DFT results

When HfTiCu [I4mm] is calculated with DFT-HSE06, the bulk modulus is 123 GPa.
When Sr2CaBN3 [P4/mmm] is calculated with MACE-MPA-0 (machine-learned potential) (remark: without LO-TO splitting), the top zone-centre optical mode is 1688 1/cm.
We ran G0W0+BSE on RbK2Br3 [P-3m1] (on the lattice of RbK2I3) and found that its binding energy of the lowest Q = 0 exciton is 1.146 eV, its first bright exciton energy E_X is 5.939 eV and its index of refraction n at a wavelength of 589 nm accounting for electron-hole attraction is 1.560.
We ran r2SCAN+rVV10 on TlMnF6 [R-3] (on the lattice of TlCoF6) (remark: doubtful: the run may have ended in a false, metastable or unconverged electronic or spin state) and found that its magnetic moment is 0.25 Bohr magnetons per atom.
When BSeF [Amm2] is calculated with r2SCAN+D4, the calculated band gap is 2.47 eV.
When NaAlSeS [C2] is calculated with DFT-HSE06, the V/N is 24.4 Å^3/atom.
When La4GeP [P4/mmm] is calculated with DFT-r2SCAN, the volumetric mass density is 5.942 g/cc, the average distance from each atom to its closest neighbor is 3.089 angstrom, the unit-cell parameter a is 5.069 angstrom, the unit-cell edge length c is 7.170 angstrom and the average distance from the La site to its 10 nearest neighbors is 3.393 angstrom.
We ran rev-vdW-DF2 on NbRuAl2 [P4/mmm] and found that its density of states N(E) averaged over approximately E_F ± 0.2 eV is 0.601 states/eV per atom and its mean Fermi speed is 4.005 10⁵ m/s.
When Li5NBr2 [Immm] is calculated with r2SCAN+D4 (remark: without LO-TO splitting), the top zone-centre optical mode is 663 1/cm.
When Lu2Ag2Se3S [Cm] (at 2 GPa) is calculated with DFT-PBEsol, the V/N is 22.4 Å^3/atom.
We ran OFR2 on Mn2Pt3 [I4/mmm] (remark: not the ground state) and found that its V/N is 14.7 Å^3/atom.
We ran rVV10 on HfTiSe2Te2 [P3m1] (+2% biaxial strain in the (0001) plane) (remark: without LO-TO splitting) and found that its top zone-centre optical mode is 249 1/cm.
When CaInAlCl4F2 [C2] is calculated with DFT (LDA), the m_e* is 1.13 mₑ.
We ran PET-OMAD-S (machine-learned potential) on Cd2Zn4S3Se3 [P3m1] and found that its bulk modulus is 62 GPa.
We ran DFT (LDA) on Ba2SrAu [P4/mmm] and found that its density of states N(E) averaged over approximately E_F ± 0.2 eV is 0.854 states/eV per atom, its mean Fermi speed is 3.417 10⁵ m/s, its direction-averaged Drude plasma frequency is 3.064 eV, its basal-plane Drude plasma energy ħω_p is 3.257 eV, its c-axis Drude plasma frequency is 2.636 eV and its ρ_0λ averaged over transport directions is 22.82 10⁻¹⁶ Ω m².
When TiPt5P [P4/mmm] (+2.25% shear strain between [110] and [001]) is calculated with DFT-r2SCAN (remark: without LO-TO splitting), the top zone-centre optical mode is 350 1/cm.
We ran DFT-PBEsol on Ba2NiCu [Amm2] (on the lattice of Ba2PtCu) and found that its density of states N(E) averaged over approximately E_F ± 0.2 eV is 0.802 states/eV per atom, its mean Fermi speed is 3.267 10⁵ m/s, its direction-averaged Drude plasma frequency is 3.208 eV and its ρ_0λ averaged over transport directions is 20.02 10⁻¹⁶ Ω m².
When SrIn2 [Imma] is calculated with SevenNet-0 (machine-learned potential), the V/N is 30.6 Å^3/atom.
We ran DFT-PBEsol on RuO2 [P42/mnm] (+1.5% uniaxial strain along [100], other dimensions held) and found that its bulk resistivity at room temperature is 43.2 micro-ohm cm. Experiment gives unstrained RuO2 (P42/mnm) a resistivity of 40 μΩ cm (298 K).
When Pt2AgZn [P4/mmm] is calculated with DFT-PBEsol, the ΔE_f is -0.28 eV/atom.
We ran DFT-HSE06 on Zn2As [P4/nmm] and found that its calculated band gap is 0.00 eV.
When RbKTl2S2 [Pm] is calculated with DFT (LDA), the V/N is 30.2 Å^3/atom.
We ran DFT-r2SCAN on K2NiF4-type Ba2ZrO4 and found that its unit-cell parameter a is 4.196 angstrom, its unit-cell edge length c is 13.47 angstrom, its volumetric mass density is 6.018 g/cc, its average distance from each atom to its closest neighbor is 2.256 angstrom, its shortest Zr–neighbor distance in the first coordination shell is 2.098 angstrom and its largest Zr–ligand distance in the first coordination shell is 2.118 angstrom. As measured, Ba2ZrO4 (I4/mmm) has a = 4.205, c = 13.587 Å (diffraction).
We ran PBEsol+DMFT on AgRhPt2Al4 [P4mm] and found that its calculated band gap is 0.00 eV.
When ZnHfN2 [R-3m] is calculated with AM05 (remark: without LO-TO splitting), the top zone-centre optical mode is 811 1/cm.
We ran DD-r2SCANH on Sc2InGaN4 [P2/m] (+1.6% biaxial strain in the (001) plane) and found that its calculated minimum direct band gap is 3.025 eV.
When CsYS2 [R-3m] is calculated with DFT (LDA), the ΔE_f is -2.04 eV/atom.
We ran BEEF-vdW on Ge3Si6C [Cm] (-3% uniaxial strain along [001]) and found that its V/N is 18.9 Å^3/atom.
We ran DFT-PBEsol on VW3CN3 [P3m1] and found that its unit-cell parameter a is 2.840 angstrom, its unit-cell edge length c is 11.17 angstrom, its volumetric mass density is 13.98 g/cc and its average distance from each atom to its closest neighbor is 2.143 angstrom.
When Al3BN2P2 [P-4m2] (+2.4% biaxial strain in the (001) plane) is calculated with GW (G0W0@PBE), the calculated minimum direct band gap is 1.619 eV.
We ran DFT-HSE06 on Co2HfSi2 [I4/mmm] and found that its lowest optical phonon frequency at Γ (imaginary shown as negative) is 141.5 1/cm.
When NaSnIrH6 [P3m1] is calculated with PET-MAD-S 1.6 (machine-learned potential), the V/N is 12.0 Å^3/atom.